DFT results

PBE0 run on HgCd2S2Se [P3m1, no. 156] finished: calculated bandgap = 1.47 eV
GGA-PBE run on hawleyite (cadmium(II) sulfide) finished: V/N = 26.1 Å^3/atom [measured: volume 24.81 Å³/atom (diffraction)]